Crystal; Symmetry; Case; experiment; Theory; Volume [Å³ per atom]
antiperovskite InNSc3; -; -; volume 17.60 Å³/atom (diffraction); DFT (PBEsol); 17.3
AsIn4P3; P-43m; -; -; PET-OMAD-S (machine-learned potential); 26.1
diamond-cubic Ge; -; +0.75% biaxial strain in the (001) plane; unstrained Ge (Fd-3m): volume 22.64 Å³/atom (298 K, diffraction); Tersoff (force field); 22.9
PbPtSeTe; R3m; -; -; PET-OMAD-S (machine-learned potential); 24.2